DyNiSb (F-43m, No. 216) by revPBE → lattice parameter a 6.397 Å [measured: a = 6.298 Å (MgAgAs type (half-Heusler))]
sodium tungstate (Fd-3m, No. 227) by r²SCAN+rVV10 → lattice parameter a 9.035 Å [measured: a = 9.13 Å (spinel, 298 K)]
alpha-iron by DFT (r2SCAN) → lattice parameter a 2.861 Å [measured: a = 2.87 Å (approximate)]
BaIn2O4 (P21/c, No. 14) by DFT (r2SCAN) → lattice parameter a 10.434 Å, b-axis length 5.856 Å, unit-cell parameter c 14.518 Å, β 110.16 degrees
XA-type Fe2CoSi by revPBE → lattice parameter a 5.635 Å [measured: a = 5.64 Å (polycrystal, 295 K, powder X-ray diffraction)]
Cs2Hg3S4 (Ibam, No. 72) by revPBE+D3 → lattice parameter a 6.332 Å, b-axis length 11.594 Å, unit-cell parameter c 14.490 Å [measured: a = 6.278, b = 11.601, c = 14.431 Å (293 K, diffraction, on the paper's own axes)]
Cu12Sb4S13 tetrahedrite by HSEsol → lattice parameter a 10.249 Å [measured: a = 10.327 Å (tetrahedrite, 298 K, X-ray diffraction)]
Mo2S3 (P21/m) by vdW-DF-cx → lattice parameter a 6.074 Å, b-axis length 3.167 Å, unit-cell parameter c 8.569 Å, β 102.61 degrees
V2CAs MAX phase by MS2 → lattice parameter a 3.089 Å, unit-cell parameter c 11.246 Å [measured: a = 3.113 Å (powder, X-ray diffraction)]
livingstonite HgSb4S8 by B3LYP (remark: it relaxed far from the starting structure) → lattice parameter a 24.387 Å, b-axis length 4.719 Å, unit-cell parameter c 30.803 Å, β 102.65 degrees
wittichenite BiCu3S3 by revPBE+D3 (remark: it relaxed far from the starting structure) → lattice parameter a 6.128 Å, b-axis length 7.408 Å, unit-cell parameter c 10.397 Å [measured: a = 6.716, b = 7.723, c = 10.395 Å (diffraction, on the paper's own axes)]
Tl2O (R-3m) by LAK → lattice parameter a 3.663 Å, unit-cell parameter c 41.080 Å [measured: a = 3.516, c = 37.67 Å (trigonal)]
molybdenum (Im-3m, No. 229) by vdW-DF3-opt2 → lattice parameter a 3.145 Å [measured: a = 3.14 Å]
B1 lithium fluoride by DFT (r2SCAN) → lattice parameter a 4.000 Å [measured: a = 3.99 Å (NaCl type)]
KH (Fm-3m) by DFT (r2SCAN) → lattice parameter a 5.664 Å [measured: a = 5.71 Å (powder, 300 K)]
cubic barium fluoride by DFT-PBEsol → lattice parameter a 6.138 Å [measured: a = 6.2 Å (cF12)]